| Crystal | Space group | System | Functional | Remark | Result | lab value |
|---|---|---|---|---|---|---|
| orthorhombic RuB2 | - | (100) face, t_film = 7.1 Å | PW91 | - | WF 4.95 eV | - |
| YSc2In2N5 | I4mm | - | PET-OMat-S (machine-learned potential) | - | lowest Γ-point phonon frequency excluding acoustic modes (imaginary reported as negative) 89.38 cm⁻¹ | - |
| magnesium zinc sulfide (Mg2ZnS3) | P-3m1 | - | PBEsol | - | computed maximum bandgap in the neighbourhood of the Fermi energy 1.544 eV; computed energy separation between the highest filled and lowest empty states 1.544 eV | - |
| Ga2AlAs2Sb | I-4m2 | (100) face, t_film = 6.3 Å | PBE+D3(BJ) | - | valence band maximum below the vacuum level 4.79 eV | - |
| ordered W0.5Mo0.5C | P-3m1 | In substitutional on Mo (In_Mo), 25% In doping | revPBE | - | density of electronic states g(E) within roughly 0.4 eV on either side of the Fermi level 0.306 states/eV per atom | - |
| ordered Sc0.5In0.5N | P2/m | - | PET-MAD-S 1.6 (machine-learned potential) | - | cell volume per atom 11.9 A^3/atom | - |
| Mg3O2Se | P-3m1 | (11-20) face, t_film = 6.6 Å | PBE | - | surface formation energy 0.46 J/m2 | - |
| ordered Al0.2Sc0.8N | I4/m | S substitutional on N (S_N) (next to 2 Al and 4 Sc), 1 out of 15 | PBE | - | computed maximum bandgap in the neighbourhood of the Fermi energy 0.327 eV; computed energy separation between the highest filled and lowest empty states 0.000 eV | - |
| 1T-HfSe2 | P-3m1 | 2D sheet, 4-layer slab | PBE0@PBE | - | computed direct band gap 2.995 eV | bulk HfSe2 (1T, P-3m1): smallest direct gap 2.02 eV (reflectivity) |
| In3Al2GaP3As3 | Cm | - | SCAN | doubtful: it includes the strain energy of another functional's geometry | formation energy -0.42 eV atom⁻¹ | - |
| Mg7Ti intermetallic | P-6m2 | - | PBE | - | a 6.354 Å; cell parameter along the c axis 5.022 Å | - |
| vanadium manganese nitride (VMnN) | I4_1md | - | PBE | doubtful | computed electronic band gap 0.00 eV | - |